Computed values

When wurtz-kesterite Li2ZnSnSe4 is calculated with DFT-PBE, the volume per atom is 25.6 Å^3/atom. Experimentally, it has a volume of 24.45 Å³/atom (296 K, diffraction).
When LiIn in Fd-3m, no. 227 is calculated with PBE0, the volume per atom is 19.7 Å^3/atom. Experimentally, it has a volume of 19.53 Å³/atom (diffraction).
We ran BEEF-vdW on V2C in Pbcn, no. 60 and found that its volume per atom is 10.9 Å^3/atom. In the lab, it shows a volume of 10.99 Å³/atom (diffraction).
We ran MS2 on α-SrSiO3 in C2/c and found that its volume per atom is 14.9 Å^3/atom. In the lab, SrSiO3 (C2/c) shows a volume of 14.87 Å³/atom (293 K, diffraction).
We ran DFT-PBE on Al in Fm-3m, no. 225 and found that its volume per atom is 16.5 Å^3/atom. In experiments on it, the volume is 16.60 Å³/atom (diffraction).
We ran optB86b-vdW on CsBi3Se5 in Pnma, no. 62 and found that its volume per atom is 32.5 Å^3/atom. Experimentally, CsBi3Se5 (Pnma) has a volume of 32.86 Å³/atom (293 K, diffraction).
We ran revPBE+D3 on HfB2O5 in P21/c and found that its volume per atom is 8.6 Å^3/atom.
When β-Bi2Mo2O9 is calculated with BLYP, the volume per atom is 16.3 Å^3/atom. As measured, it has a volume of 14.81 Å³/atom (diffraction).
When B2 TiRu in Pm-3m is calculated with HSEsol, the volume per atom is 13.9 Å^3/atom. In the lab, TiRu (Pm-3m) shows a volume of 14.47 Å³/atom (diffraction).
We ran BLYP on zinc-blende AlAs in F-43m and found that its volume per atom is 24.3 Å^3/atom. Measurements on it find a volume of 22.67 Å³/atom (diffraction).
We ran rVV10 on CrBr3 in R-3 and found that its volume per atom is 26.9 Å^3/atom. Measurements on it find a volume of 25.74 Å³/atom (diffraction).
We ran rev-vdW-DF2 on TaCl3 in C2/m, no. 12 and found that its volume per atom is 23.0 Å^3/atom. When TaCl3 (Fd-3m) is measured, the volume is 41.17 Å³/atom (diffraction).
We ran RPBE on Sr2CuO2Br2 in I4/mmm (remark: it relaxed far from the starting structure) and found that its volume per atom is 25.8 Å^3/atom. Experimentally, Sr2CuO2Br2 (I4/mmm) has a volume of 19.50 Å³/atom (diffraction).
When Ti3O5(OH)2 in C2/m is calculated with r2SCAN+D3, the volume per atom is 11.4 Å^3/atom. Experimentally, it has a volume of 11.31 Å³/atom (300 K, diffraction).
When hcp Tm in P63/mmc is calculated with revTPSS, the volume per atom is 29.1 Å^3/atom. As measured, Tm (P63/mmc) has a volume of 30.10 Å³/atom (diffraction).
When CsCl-type RuGa is calculated with DFT-HSE06, the volume per atom is 13.4 Å^3/atom. In the lab, it shows a volume of 13.64 Å³/atom (diffraction).
When SrCd2Sb2 in P-3m1, no. 164 is calculated with optB88-vdW, the volume per atom is 30.9 Å^3/atom. As measured, it has a volume of 30.04 Å³/atom (diffraction).
We ran vdW-DF-cx on Zn2P2S6 in C2/m and found that its volume per atom is 19.5 Å^3/atom.
When Sm2Mn3Sb4S12 in C2/m, no. 12 is calculated with HSEsol, the volume per atom is 21.3 Å^3/atom. Experiment gives it a volume of 22.05 Å³/atom (293 K, diffraction).
When InVO4 in Cmcm is calculated with r2SCANh, the volume per atom is 13.4 Å^3/atom. When it is measured, the volume is 13.53 Å³/atom (diffraction).
We ran SCAN on In4Se3 in Pnnm, no. 58 and found that its volume per atom is 28.5 Å^3/atom.
When Bi4Ge3O12 in I-43d is calculated with DFT-HSE06, the volume per atom is 15.7 Å^3/atom. In experiments on Bi4Ge3O12 (I-43d), the volume is 15.22 Å³/atom (diffraction).
We ran rev-vdW-DF2 on B2 PdIn and found that its volume per atom is 17.6 Å^3/atom.
We ran DFT-r2SCAN on SrGa2S4 in Fddd, no. 70 and found that its volume per atom is 23.7 Å^3/atom.